First-principles data

tetragonal Zr4AuAg in P4/mmm was studied in DFT-PBEsol (remark: without LO-TO splitting), where its highest zone-center phonon equals 209 cm-1.

Within Stillinger-Weber (force field), CdHgZn2Se4 in P-42m (+3% shear strain between [110] and [001]) (remark: without LO-TO splitting) is found to have a highest zone-center phonon of 312 cm-1.

NaPtPS4 in I4/mcm (at 0.5 GPa) was studied in DFT (r2SCAN) (remark: without LO-TO splitting), where its highest zone-center phonon equals 578 cm-1.

Li2TaNb5O16 in P1 was studied in DFT-PBEsol (remark: without LO-TO splitting), where its highest zone-center phonon equals 880 cm-1.

orthorhombic Pb2Ge3SeTe4 in Imm2 was studied in PET-OMat-S (machine-learned potential) (remark: without LO-TO splitting), where its highest zone-center phonon equals 166 cm-1.

rhombohedral ordered Mg0.25Zn0.75S in R3m (on the lattice of MgZn3Se4) was studied in DFT (r2SCAN) (remark: without LO-TO splitting), where its highest zone-center phonon equals 327 cm-1.

Within PET-OMat-S (machine-learned potential), orthorhombic TaNi5 in Cmmm (-1.5% biaxial strain in the (001) plane) (remark: without LO-TO splitting) is found to have a highest zone-center phonon of 276 cm-1.

Within DFT (r2SCAN), T′-La2CuO4 in I4/mmm (remark: without LO-TO splitting) is found to have a highest zone-center phonon of 493 cm-1. Measurements on La2CuO4 (Cmce) find a highest zone-centre phonon of 684 cm⁻¹ (10 K, infrared reflectance with Kramers-Kronig analysis).

Within PET-MAD-S 1.6+D3(BJ) (machine-learned potential), BaAl2O4 in P6322 (-0.75% uniaxial strain along [1-100]) (remark: without LO-TO splitting) is found to have a highest zone-center phonon of 967 cm-1.

Within DFT-PBEsol, trigonal LaPtSbO6 in P312 (remark: without LO-TO splitting) is found to have a highest zone-center phonon of 661 cm-1.

Within PET-OMat-S (machine-learned potential), trigonal TiMoSi2C4 in P3m1 (at 8 GPa) (remark: without LO-TO splitting) is found to have a highest zone-center phonon of 805 cm-1.

Within PET-OMAD-S (machine-learned potential), CaAgSb in F-43m (remark: without LO-TO splitting) is found to have a highest zone-center phonon of 187 cm-1.

tetragonal NaLiAg2HfS4 in P-42m was studied in DFT (r2SCAN) (remark: without LO-TO splitting), where its highest zone-center phonon equals 437 cm-1.

orthorhombic CsMgAgS2 in Cmme (+3% biaxial strain in the (010) plane, other dimensions held) was studied in HISS+SOC (remark: without LO-TO splitting), where its highest zone-center phonon equals 374 cm-1.

Within r²SCAN+rVV10, rhombohedral Sr2TeI2 in R-3m (remark: without LO-TO splitting) is found to have a highest zone-center phonon of 154 cm-1.

orthorhombic ordered BaMgSe0.5S1.5 in Pmm2 (+2% uniaxial strain along [001]) was studied in r²SCAN+D3(BJ)-ATM (remark: without LO-TO splitting), where its highest zone-center phonon equals 348 cm-1.

Zr2Cu2GeSiSb2 in P-4m2 was studied in PET-MAD-S 1.6 (machine-learned potential) (remark: without LO-TO splitting), where its highest zone-center phonon equals 289 cm-1.

Within DFT (r2SCAN), monoclinic tungsten diphosphide in C2/m (-3% uniaxial strain along [100]) (remark: without LO-TO splitting) is found to have a highest zone-center phonon of 518 cm-1. Experimentally, unstrained WP2 (C2/m) has a highest zone-centre phonon of 508 cm⁻¹ (single crystal, Raman scattering).

Within DFT (r2SCAN), tetragonal HfNb2N in P4/nmm (+2% biaxial strain in the (001) plane) (remark: without LO-TO splitting) is found to have a highest zone-center phonon of 569 cm-1.

Within DFT (r2SCAN), orthorhombic AuAg in Pmmn (remark: without LO-TO splitting) is found to have a highest zone-center phonon of 156 cm-1.

tetragonal AgPdSn2 in P4/mmm was studied in PET-MAD-S 1.6 (machine-learned potential) (remark: without LO-TO splitting), where its highest zone-center phonon equals 118 cm-1.

Within DFT-PBEsol, tetragonal cadmium diarsenide in P43212 (remark: without LO-TO splitting) is found to have a highest zone-center phonon of 263 cm-1.

Within DFT-PBEsol, rhombohedral SrIn2SnO6 in R3 (on the lattice of CaIn2SnO6) (remark: without LO-TO splitting) is found to have a highest zone-center phonon of 655 cm-1.

Within SG4, rock-salt PbTe in Fm-3m (+2.4% uniaxial strain along [111]) (remark: without LO-TO splitting) is found to have a highest zone-center phonon of 53 cm-1. When unstrained PbTe (Fm-3m) is measured, the highest zone-centre phonon is 31.7 cm⁻¹ (a transverse optical mode, at 300 K).